Computed values

r²SCANh gives trigonal CdHg2STe2 [No. 156] (remark: doubtful: the run may have ended in a false, metastable or unconverged electronic or spin state) a calculated E_g^dir of 0.245 eV.
DFT (PBE) gives trigonal SnSi2 [No. 156] (on the lattice of GeSi2) a density of states within about 0.2 eV of the Fermi energy of 0.083 states/eV per atom.
rev-vdW-DF2 gives monoclinic WMo3Se2Te6 [No. 8] an atomic volume of 24.3 Å³/atom.
DFT (PBEsol) predicts that monoclinic LaScSi2O7 [No. 5] has a crystal density of 4.170 g/cm3, a mean NN distance of 1.744 Å, a lattice parameter a of 6.931 Å, a b lattice parameter of 8.782 Å, a unit cell dimension c of 4.681 Å and a ∠(a, c) of the conventional cell of 100.2 degrees.
SevenNet-l3i5 (machine-learned potential) gives trigonal HgZnSe2 [No. 156] (-2% uniaxial strain along [0001]) (remark: without LO-TO splitting) a highest optical phonon frequency at Γ of 194 cm⁻¹.
DFT-LDA gives NiSi2 [Fm-3m] (+3% biaxial strain in the (001) plane, other dimensions held) a lowest q = 0 optical phonon frequency ν_opt (minus sign if imaginary) of 274.1 cm⁻¹.
PET-OMat-S (machine-learned potential) predicts that orthorhombic VNbO4 [No. 65] has an atomic volume of 11.6 Å³/atom.
PBE+D3(BJ) gives orthorhombic InAlN2 [No. 31] (-1.5% biaxial strain in the (001) plane) a calculated band gap of 1.07 eV. Experiment gives Al0.5In0.5N (alloy, wurtzite, P63mc) an optical gap of 2.56 eV (film, sputtered on sapphire, degenerate n-type 10^20-10^21 cm-3, Burstein-Moss shifted).
DFT (PBEsol) predicts that tetragonal NdPd2Si2 [No. 139] (+2.4% biaxial strain in the (001) plane, other dimensions held) has an average in-plane normal stress (+ tensile, − compressive) of 5.871 GPa.
MACE-MPA-0 (machine-learned potential) gives Fe2Co3Pt3 [P-4m2] (+2.4% uniaxial strain along [001]) an atomic volume of 13.4 Å³/atom.
DFT (PBEsol) predicts that Ti [Im-3m] (at 2 GPa) has a density of states within about 0.2 eV of the Fermi energy of 2.237 states/eV per atom and an average Fermi velocity of 3.016 10⁵ m/s.
DFT (PBEsol) gives tetragonal HgMn [No. 123] (on the lattice of PtMn) a mean NN distance of 2.679 Å and an average Hg-site bond length (12 nearest neighbors) of 2.700 Å.
DFT (PBEsol) predicts that trigonal Co2Ni2PbGe [No. 156] has an enthalpy of formation of 0.08 eV atom⁻¹.
rSCAN gives tetragonal PtNiCu6 [No. 123] a calculated band gap of 0.00 eV.
PET-OMAD-S (machine-learned potential) predicts that orthorhombic ScGaN2 [No. 74] has an enthalpy of formation of -1.09 eV atom⁻¹.
DFT (PBE) predicts that hexagonal Co4MgGe [No. 187] has a density of states within about 0.2 eV of the Fermi energy of 1.685 states/eV per atom, a spin polarization P close to the Fermi level of -59.63 % and a largest atomic spin magnetic moment of 1.355 μ_B.
BLYP gives tetragonal PbCdSe2 [No. 123] (at 1.5 GPa) a density of states within about 0.2 eV of the Fermi energy of 0.178 states/eV per atom and an average Fermi velocity of 5.488 10⁵ m/s.
DFT (PBE) predicts that a sheet of InCl has a m_e* of 0.35 m_0.
DFT-LDA predicts that rhombohedral GaAl3P3As [No. 160] (+1.2% uniaxial strain along [0001]) has a m_e* of 0.33 m_0.
PBE+D3(BJ) predicts that trigonal SnSi4C5 [No. 156] (+1.5% uniaxial strain along [11-20]) has an atomic volume of 11.5 Å³/atom.
PW91 gives hexagonal V3Cu3Sn2 [No. 187] (remark: doubtful: it includes the strain energy of another functional's geometry) an enthalpy of formation of 0.07 eV atom⁻¹.
DFT (PBEsol) predicts that monoclinic WMo2N3 [No. 12] has a density of states within about 0.4 eV of the Fermi energy of 0.452 states/eV per atom, a Hill-averaged shear modulus G_H of 244.3 GPa and a VRH-averaged elastic modulus E of 606.8 GPa.
PBE+D3(BJ) predicts that monoclinic ZrCl4 [No. 13] (-3% uniaxial strain along [100], other dimensions held) has a mean NN distance of 2.392 Å, a shortest Cl nearest-neighbour distance of 2.323 Å and a longest Cl bond length in the first coordination shell of 2.677 Å.
GLLB-SC predicts that monoclinic Si5GeN8 [No. 6] has a direction-averaged hole mass m_h (harmonic mean) of 1.172 m_0.
HSEsol predicts that MnCr2O4 [I41md] (+1.5% biaxial strain in the (100) plane) has a calculated band gap of 3.81 eV. In the lab, unstrained MnCr2O4 (Fd-3m) shows a band gap of 2.5 eV (single crystal, 10 K, optical conductivity onset from reflectivity).
DFT (PBE) predicts that hexagonal Nb3Co3Ge2Si [No. 189] (-3% biaxial strain in the (10-10) plane, other dimensions held) has a density of states within about 0.2 eV of the Fermi energy of 0.697 states/eV per atom, a spin polarization P close to the Fermi level of -0.83 % and a largest atomic spin magnetic moment of 0.432 μ_B.
DFT (PBE) predicts that tetragonal AgLiO [No. 123] has an elastic modulus C33 of 320.4 GPa, an elastic modulus C44 of 19.32 GPa, a Poisson's ratio (Voigt–Reuss–Hill average) of 0.310, an isotropic aggregate V_P of 4.559 km s⁻¹, a speed of sound (shear waves, polycrystal) of 2.391 km s⁻¹ and a Debye temperature Θ_D from the average sound velocity of 344.6 K.
PET-MAD-S 1.6 (machine-learned potential) gives Cd3Hg3Se2Te4 [P3m1] an elastic modulus C44 of 11.15 GPa.
DFT (PBEsol) gives Ga2Al2N3Sb [Pm] (on the lattice of Ga2Al2N3As) a density of states within about 0.2 eV of the Fermi energy of 0.131 states/eV per atom.
DFT (r2SCAN) predicts that rhombohedral Tl3SbS3 [No. 160] (+0.75% uniaxial strain along [11-20]) has an atomic volume of 29.1 Å³/atom.
DFT (PBEsol) predicts that Ir7Ni [C2/m] (+2.4% biaxial strain in the (100) plane) has a lattice parameter a of 9.234 Å, a b lattice parameter of 5.505 Å, a unit cell dimension c of 4.757 Å, a crystal density of 20.55 g/cm3, a mean NN distance of 2.681 Å and a shortest Ir nearest-neighbour distance of 2.677 Å.
DFT (r2SCAN) predicts that monoclinic Nb3AsP2 [No. 5] (-1.6% biaxial strain in the (001) plane) has a lattice parameter a of 4.702 Å, a b lattice parameter of 11.36 Å, a unit cell dimension c of 7.568 Å, a crystal density of 7.166 g/cm3, a mean NN distance of 2.514 Å and a shortest P nearest-neighbour distance of 2.494 Å.